PBE+D3(BJ) predicts that NbWN2Cl2 (Cm) (+1.2% biaxial strain in the (100) plane) has a density of states N(E) averaged over approximately EF ± 0.2 eV of 0.295 states/eV per atom, an elastic strain energy of 4.724 meV/atom and a mean biaxial stress (tension positive) of 4.379 GPa.

r2SCAN meta-GGA gives SiGe (Imm2, no. 44) an isotropic shear modulus μ (Hill approximation) of 47.64 GPa, a VRH-averaged elastic modulus E of 118.6 GPa, a Poisson's ratio νH in the Hill approximation of 0.245, a HV (empirical estimate) of 7.194 GPa and a longitudinal sound velocity vl (polycrystalline) of 6.169 km/s.

MACE-MPA-0 (machine-learned potential) predicts that PbSi2N4 (Pm) has a lowest zone-center optical phonon frequency (negative if imaginary) of 41.86 cm^-1.

DFT (PBEsol) gives cubic strontium titanium trioxide (at 10 GPa) (remark: without LO-TO splitting) an ω_max(Γ) of 593 cm^-1. Experiment gives SrTiO3 (cubic perovskite, Pm-3m) at ambient pressure a highest zone-centre phonon of 546.1 cm⁻¹ (single crystal, 300 K, FTIR reflectivity).

DFT-LDA predicts that SrCaHf2O6 (P4/mmm) (at 6 GPa) has a volume of 13 Å3/atom.

DFT (PBEsol) gives Ag4VO4 (I-4, no. 82) a volume of 14 Å3/atom.

r2SCAN meta-GGA gives Ba2InVO6 (P4/mmm) a density of states N(E) averaged over approximately EF ± 0.2 eV of 0.078 states/eV per atom.

PET-MAD-S 1.6+D3(BJ) (machine-learned potential) predicts that Ta3NbAs3P (C2, no. 5) (+2.4% biaxial strain in the (001) plane, other dimensions held) has an elastic strain energy of 23.28 meV/atom and a mean biaxial stress (tension positive) of 8.802 GPa.

SCAN predicts that HfWN (Cm, no. 8) (remark: doubtful: it includes the strain energy of another functional's geometry) has a formation energy per atom of -0.8 eV per atom.

rev-vdW-DF2 gives VSn3S7Se (P3m1, no. 156) (-1% biaxial strain in the (0001) plane) a strain along the (0001) plane normal of 0.969 %.

PET-OMat-S (machine-learned potential) gives Pd7Se2 (P21/c) (-3.6% biaxial strain in the (010) plane) a volume of 16 Å3/atom. Experimentally, unstrained Pd7Se2 (P21/c) has a volume of 15.45 Å³/atom (diffraction).

PBE+U predicts that La2PbHfO6 (R-3, no. 148) has a bulk modulus B0 of 89 GPa.